Computed values

rev-vdW-DF2 run on tetragonal FeSe [No. 129] (remark: doubtful) finished: density = 6.167 g/cm³, mean distance to the nearest neighbour = 2.299 Å, lattice constant a = 3.643 Å, lattice constant c = 5.471 Å, shortest distance from Fe to another atom = 2.299 Å [observed: density = 6.7 g/cm³ (300 K), a = 3.769, c = 5.516 Å (powder, 300 K, synchrotron X-ray diffraction)]
r2SCAN meta-GGA run on orthorhombic VTa3Se10 [No. 38] finished: density = 5.116 g/cm³, mean distance to the nearest neighbour = 2.361 Å, lattice constant a = 8.680 Å, lattice constant b = 8.726 Å, lattice constant c = 11.86 Å, mean distance from the Se site to its first shell of neighbours = 2.460 Å
GGA-PBE run on CaSnO2S [P4/mmm] finished: density = 4.340 g/cm³, mean distance to the nearest neighbour = 2.310 Å, lattice constant a = 4.064 Å, lattice constant c = 5.163 Å, mean distance from the Sn site to its 4 nearest neighbours = 2.032 Å
GGA-PBEsol run on trigonal Bi2Mg3 finished: density = 5.906 g/cm³, mean distance to the nearest neighbour = 2.959 Å, lattice constant a = 4.662 Å, lattice constant c = 7.333 Å, mean distance from the Bi site to its 7 nearest neighbours = 3.021 Å [observed: density = 5.945 g/cm³ (298 K), a = 4.666, c = 7.401 Å (D5_2 (La2O3 type))]